bismuth orthoniobate (Cmc21, No. 36) | r²SCAN | average volume per atom 13.9 Å^3/atom [expt.: BiNbO4 (P-1): volume = 13.55 Å³/atom (diffraction)]
ScRh2Pt (P4/mmm, No. 123) | r²SCAN | formation energy from the elements -0.84 eV atom⁻¹
Rh7Pt (Fm-3m, No. 225) | GFN1-xTB (tight binding) | isotropic shear modulus μ (Hill approximation) 68.38 GPa | Young's modulus E in the Hill approximation 182.3 GPa | single-crystal elastic constant C11 270.9 GPa | single-crystal elastic constant C12 136.8 GPa | single-crystal elastic constant C44 69.29 GPa | Poisson's ratio from the Hill-averaged bulk and shear moduli 0.333
kesterite copper zinc tin sulphide, (001) biaxial strain, ε = -1.2% | r²SCAN | E_strained − E_unstrained 1.553 meV/atom | mean in-plane stress (negative in compression) -1.066 GPa
hafnium germanate (I-4m2, No. 119) | r2SCAN+D3(BJ) | highest zone-center phonon frequency of the computed cell 866.8 cm-1
In5AlN6 (Pmm2, No. 25) | PET-OMAD-S (machine-learned potential) | average κ_L at 300 K 42.83 W m⁻¹ K⁻¹ | isotopically pure lattice thermal conductivity κ_pure at 300 K, averaged over x, y and z 43.08 W m⁻¹ K⁻¹
Sn2TiS2Se4 (P-3m1, No. 164), +3% biaxial strain in (0001), no Poisson relaxation | LDA (remark: doubtful: the gap is so narrow that the bands may be crossed or inverted) | calculated E_g 0.14 eV
Y3ZnIn2 (P4/mmm, No. 123) | r2SCAN+SOC | average volume per atom 25.1 Å^3/atom